Computed values

- Ba2ZrTiO6 (space group Fm-3m): r²SCAN ε<sub>elec</sub> from r2SCAN 5.12
- hexagonal KWO<sub>3</sub>F (space group P-6, no. 174): r²SCAN ε<sub>elec</sub> from r2SCAN 3.14
- rhombohedral ScSb<sub>3</sub>O<sub>6</sub>(PO<sub>4</sub>)<sub>2</sub> (space group R-3m, no. 166): r²SCAN ε<sub>elec</sub> from r2SCAN 3.23
- monoclinic Rb<sub>2</sub>MgZn<sub>2</sub>Si<sub>2</sub>H<sub>10</sub> (space group C2/m, no. 12): r²SCAN ε<sub>elec</sub> from r2SCAN 3.65
- orthorhombic CsAsO<sub>3</sub> (space group Pbcm, no. 57): r²SCAN ε<sub>elec</sub> from r2SCAN 2.87
- Tl3NbS4 (space group Pnma): r²SCAN ε<sub>elec</sub> from r2SCAN 6.48
- triclinic AgIn<sub>5</sub>Hf<sub>2</sub>(BO<sub>3</sub>)<sub>8</sub> (space group P-1, no. 2): r²SCAN ε<sub>elec</sub> from r2SCAN 3.56
- rhombohedral LiTaN<sub>2</sub> (space group R-3m, no. 166): r²SCAN ε<sub>elec</sub> from r2SCAN 8.53
- Lu2CdSe4 (space group Imma): r²SCAN ε<sub>elec</sub> from r2SCAN 7.23
- trigonal LiBa<sub>4</sub>SbTe<sub>3</sub> (space group P3m1, no. 156): r²SCAN ε<sub>elec</sub> from r2SCAN 6.18
- orthorhombic NbO(AsO<sub>4</sub>) (space group Pnma, no. 62): r²SCAN ε<sub>elec</sub> from r2SCAN 3.91
- orthorhombic ordered In<sub>0.2</sub>Al<sub>0.8</sub>N (space group Cmc2<sub>1</sub>, no. 36): r²SCAN ε<sub>elec</sub> from r2SCAN 4.70; vs measured: In0.2Al0.8N (alloy, P63mc): electronic permittivity = 4.57 (film, in the basal plane, 300 K, spectroscopic ellipsometry)
- tetragonal Li<sub>4</sub>Ag<sub>5</sub>CuCd<sub>4</sub>In<sub>10</sub>S<sub>24</sub> (space group P-4, no. 81): r²SCAN ε<sub>elec</sub> from r2SCAN 5.77
- chalcopyrite Ga<sub>0.5</sub>Al<sub>0.5</sub>As (space group I-42d, no. 122): r²SCAN ε<sub>elec</sub> from r2SCAN 9.65
- Pb2HfO6 (space group P42/mnm): r²SCAN ε<sub>elec</sub> from r2SCAN 5.57
- olivine-type LiScSiO<sub>4</sub>: r²SCAN ε<sub>elec</sub> from r2SCAN 3.23
- triclinic AgVWO<sub>6</sub> (space group P-1, no. 2): r²SCAN ε<sub>elec</sub> from r2SCAN 5.26
- sulvanite-type Cu<sub>3</sub>TaS<sub>4</sub>: r²SCAN ε<sub>elec</sub> from r2SCAN 5.83
- monoclinic Sr<sub>2</sub>P<sub>2</sub>S<sub>6</sub> (space group P2<sub>1</sub>/c, no. 14): r²SCAN ε<sub>elec</sub> from r2SCAN 4.67
- tetragonal Zr<sub>3</sub>GeO<sub>8</sub> (space group I-42m, no. 121): r²SCAN ε<sub>elec</sub> from r2SCAN 4.78
- rhombohedral Ta<sub>2</sub>Mo<sub>2</sub>O<sub>11</sub> (space group R-3m, no. 166): r²SCAN ε<sub>elec</sub> from r2SCAN 4.20
- trigonal LiMgAlO<sub>3</sub> (space group P3<sub>1</sub>12, no. 151): r²SCAN ε<sub>elec</sub> from r2SCAN 3.01
- Mg2TaN3 (space group C2/m): r²SCAN ε<sub>elec</sub> from r2SCAN 7.30
- monoclinic Cu<sub>2</sub>ZnSiTe<sub>2</sub>Se<sub>2</sub> (space group C2, no. 5): r²SCAN ε<sub>elec</sub> from r2SCAN 9.77